orthorhombic Mg₂ZnO₃ (space group Cmmm, no. 65), neutral V_Mg defect (site 3 of 3), 48-site supercell, all Δμ = 0 relative to the elemental phases
functional: r2SCAN
formation energy E_f: 7.9 eV

Pd4Te3SeI8 (space group Cm)
functional: r2SCAN+D3(BJ)
enthalpy of mixing ΔH_mix from the P21/m end members PdTeI₂ and PdSeI₂: -7.455 meV per atom

hexagonal YPtP (space group P6̄m2, no. 187), (112̄0) facet, 12.2 Å slab
functional: PBEsol
D(E) averaged from about 0.2 eV below to about 0.2 eV above E_F: 0.382 states/eV per atom

monoclinic La₂ZnTiO₆ (space group P2₁/c, no. 14), Cl_O defect (site 3 of 3), substitution level 1/24
functional: r2SCAN50
remark: doubtful
computed largest energy gap near the Fermi level: 6.053 eV
expt.: undoped La2ZnTiO6 (P21/c): band gap = 3.9 eV (powder, diffuse reflectance)

rhombohedral Ba₂AuN (space group R3m, no. 160), (112̄0) facet, 6.0 Å slab
functional: r2SCAN
ionization potential: 2.5 eV

cubic Co₂AlGe (space group Fm3̄m, no. 225), Si_Al defect, substitution level 1/8
functional: HSE06
D(E) averaged from about 0.4 eV below to about 0.4 eV above E_F: 0.208 states/eV per atom
spin polarization around the Fermi energy: 7.27 %
total magnetization of the cell: 12.96 μB
largest on-site spin moment: 1.037 μB

Sc6GeS5 (space group C2/m), (010) surface, 16.5 Å film
functional: SevenNet-0 (machine-learned potential)
surface energy: 0.9 J/m²

hexagonal Mg₃Ir₂RhIn₃ (space group P6̄2m, no. 189), (101̄0) facet, 6.6 Å slab
functional: LDA
remark: doubtful: it includes the strain energy of another functional's geometry
surface energy: 1.5 J/m²

orthorhombic Zr₂CoNi₂PdGe₃ (space group Amm2, no. 38)
functional: r2SCAN
average distance from Ni to its 10 nearest neighbors: 2.655 angstrom

tetragonal ordered Zr₀.₈Ti₀.₂C (space group I4/mmm, no. 139)
functional: PET-OMat-S (machine-learned potential)
modulus of rigidity (Hill average): 156.9 GPa
E_Hill: 379.1 GPa
c11: 422.4 GPa
c12: 123.8 GPa
c13: 100.6 GPa
c33: 453.0 GPa

tetragonal KAg₂PSe₄ (space group I4̄2m, no. 121), (100) facet, 3.4 Å slab
functional: HSE06
computed energy band gap: 2.8 eV

tetragonal CaCl₂, (101) facet, 10.4 Å slab
functional: r2SCAN+D3(BJ)
remark: doubtful: the cells may differ in a second way, such as a distortion that only some of them made, so their differences needn't come from the stated change
surface energy: 0.4 J/m²

monoclinic Ni₃GeSi₂ (space group P2₁/m, no. 11)
functional: r2SCAN
cell parameter a: 5.701 angstrom
lattice parameter b: 3.156 angstrom
lattice parameter c: 7.943 angstrom

tetragonal TiMo₂Ga₂ (space group P4/mbm, no. 127), (100) facet, 6.7 Å slab
functional: HSE06
electron work function: 4.2 eV

monoclinic ScSbO₄ (space group C2/c, no. 15), Se_O defect (next to 2 Sb and 1 Sc), substitution level 1/16
functional: LDA
computed largest energy gap near the Fermi level: 2.049 eV
computed E_gap (HOMO-LUMO): 2.049 eV

tetragonal MnIr₄Ga₃ (space group I4/mmm, no. 139), neutral Ga_Mn defect, cell size N_atoms = 32
functional: r2SCAN
D(E) averaged from about 0.4 eV below to about 0.4 eV above E_F: 0.206 states/eV per atom
spin polarization around the Fermi energy: 38.40 %
total magnetization of the cell: 14.16 μB
largest on-site spin moment: 4.011 μB